{"formula": "rutile SnO₂", "sg": "No. 136", "expt.": "band gap 3.5 eV (n-type electrode)", "xc": "DFT-HSE06", "calculated E_g (direct) [eV]": 2.432}
{"formula": "orthorhombic Al₄P₂AsSb", "sg": "No. 38", "xc": "DFT-HSE06", "calculated E_g (direct) [eV]": 1.374}
{"formula": "cinnabar-type HgTe", "expt.": "HgTe (F-43m): band gap 0 eV (a semimetal, at an unstated temperature)", "xc": "DFT-HSE06", "calculated E_g (direct) [eV]": 0.970}
{"formula": "Sn2Pt2S7Se", "sg": "Cm", "xc": "HSE06@PBE", "calculated E_g (direct) [eV]": 1.844}
{"formula": "B1 RbF", "case": "-1% isotropic strain within the (110) plane", "expt.": "unstrained RbF (NaCl structure, Fm-3m): band gap 10.3 eV", "xc": "PBE+D4", "calculated E_g (direct) [eV]": 5.575}
{"formula": "RuSi", "sg": "F-43m", "expt.": "RuSi (P213): band gap 0.26 eV (electrical transport)", "xc": "rSCAN", "calculated E_g (direct) [eV]": 0.414}
{"formula": "orthorhombic LiGeNbO₅", "sg": "No. 62", "case": "uniaxial strain ε = -1.5% along [100]", "xc": "HSE06@PBE", "calculated E_g (direct) [eV]": 5.635}
{"formula": "rhombohedral B₂AsSb", "sg": "No. 160", "case": "uniaxial strain ε = +1% along [0001]", "xc": "optB88-vdW", "calculated E_g (direct) [eV]": 1.266}
{"formula": "rhombohedral K₄CdAs₂", "sg": "No. 166", "xc": "HSE06@PBE", "calculated E_g (direct) [eV]": 1.344}
{"formula": "monoclinic SnSi₃O₈", "sg": "No. 5", "case": "+1% isotropic strain within the (001) plane", "xc": "DFT-PBE", "calculated E_g (direct) [eV]": 3.455}
{"formula": "AgTaO3", "sg": "Pm-3m", "case": "on the lattice of KTaO3", "xc": "GW (G0W0@LDA)", "calculated E_g (direct) [eV]": 3.832}
{"formula": "cubic WO₃", "case": "uniaxial strain ε = -2% along [001]", "expt.": "unstrained WO3 (P21/c): smallest direct gap 3.5 eV (direct optical gap, photoelectrochemical)", "xc": "GW (G0W0@LDA)", "calculated E_g (direct) [eV]": 2.389}
{"formula": "cubic perovskite AlBiO₃", "sg": "No. 221", "xc": "AM05", "calculated E_g (direct) [eV]": 1.925}
{"formula": "orthorhombic GeSi₂O₆", "sg": "No. 21", "xc": "HSE06@PBE", "calculated E_g (direct) [eV]": 6.652}
{"formula": "NaAlNBr", "sg": "R3m", "case": "on the lattice of CuAlNBr", "xc": "r2SCAN+rVV10", "remark": "doubtful: the gap is so narrow that the bands may be crossed or inverted", "calculated E_g (direct) [eV]": 0.135}
{"formula": "tetragonal W₃MoO₁₂", "sg": "No. 107", "case": "at 2 GPa", "xc": "HSE06@PBE", "calculated E_g (direct) [eV]": 2.005}
{"formula": "orthorhombic HfZr₃O₈", "sg": "No. 38", "case": "+0.5% isotropic strain within the (010) plane", "xc": "HSE06@PBE", "calculated E_g (direct) [eV]": 6.244}
{"formula": "monoclinic WMoO₆", "sg": "No. 4", "case": "uniaxial strain ε = -1.5% along [010]", "xc": "PBE0@PBE", "calculated E_g (direct) [eV]": 3.573}
{"formula": "tetragonal Ge₂ZrTiO₆", "sg": "No. 107", "xc": "LAK", "calculated E_g (direct) [eV]": 3.126}
{"formula": "orthorhombic InSc₂N₃", "sg": "No. 71", "xc": "DFT (LDA)", "calculated E_g (direct) [eV]": 1.521}
{"formula": "cubic Pb₂SnTiO₆", "sg": "No. 225", "case": "at 3 GPa", "xc": "DFT-HSE06", "calculated E_g (direct) [eV]": 4.288}
{"formula": "rhombohedral Ga₂S₃", "sg": "No. 167", "expt.": "Ga2S3 (Cc): band gap 3.4 eV", "xc": "HSEsol", "calculated E_g (direct) [eV]": 1.347}
{"formula": "HfS₂", "case": "two-dimensional (2D) nanosheet", "xc": "HSE03", "calculated E_g (direct) [eV]": 2.802}
{"formula": "cubic Cs₂TlGaCl₆", "sg": "No. 225", "xc": "DFT-PBEsol", "calculated E_g (direct) [eV]": 2.788}
{"formula": "Li5PO", "sg": "F-43m", "xc": "PBE0@PBE", "calculated E_g (direct) [eV]": 2.063}
{"formula": "tetragonal SnGeO₂", "sg": "No. 129", "xc": "DFT (LDA)", "calculated E_g (direct) [eV]": 0.749}
{"formula": "rock-salt AgCl", "sg": "No. 225", "expt.": "smallest direct gap 5.1 eV (roughly, at an unstated temperature, from the absorption edge)", "xc": "DFT-PBE", "calculated E_g (direct) [eV]": 3.208}
{"formula": "monoclinic In₄GaAlP₆", "sg": "No. 8", "case": "uniaxial strain ε = +1.5% along [100]", "xc": "DFT-PBE", "calculated E_g (direct) [eV]": 0.718}
{"formula": "monoclinic In₂GaP₃", "sg": "No. 8", "xc": "PBE0@PBE", "calculated E_g (direct) [eV]": 2.284}
{"formula": "orthorhombic BeIBr", "sg": "No. 46", "case": "-2.4% isotropic strain within the (001) plane", "xc": "HSE06@PBE", "calculated E_g (direct) [eV]": 5.419}
{"formula": "monoclinic BiNbI₈", "sg": "No. 12", "xc": "HSE03", "calculated E_g (direct) [eV]": 0.556}
{"formula": "orthorhombic In₂AlP₂Sb", "sg": "No. 44", "xc": "DFT-PBEsol", "calculated E_g (direct) [eV]": 0.247}